{"compound": "SnOSe", "space_group": "P213", "method": "DFT (PBEsol)", "remark": "doubtful", "density of states within about 0.4 eV of the Fermi level [states/eV per atom]": 0.043}
{"compound": "N₅Nb₃Ta₂", "space_group": "R3̄m", "method": "DFT (r2SCAN)", "volume [Å³ per atom]": 11}
{"compound": "beta-Ag₂Te", "system": "(001) biaxial strain, ε = +1.5%", "method": "DFT (r2SCAN)", "lattice constant a [Å]": 8.123, "lattice constant b [Å]": 4.565, "lattice constant c [Å]": 8.964, "density [g/cm³]": 8.127, "mean distance to the nearest neighbour [Å]": 2.859, "shortest distance from Te to its first shell of neighbours [Å]": 2.848, "expt.": "Ag2Te (monoclinic beta phase, P21/c): a = 8.162, b = 4.467, c = 8.973 Å (P21/c setting, on the paper's own axes); unstrained Ag2Te (hessite, P21/c): density 8.5 g/cm³"}
{"compound": "aktashite (As₄Cu₆Hg₃S₁₂)", "system": "-1.5% uniaxial deformation along [0001]", "method": "MACE-MPA-0+D3(BJ) (machine-learned potential)", "lowest optical phonon at the zone centre (negative if imaginary) [cm⁻¹]": 34.64}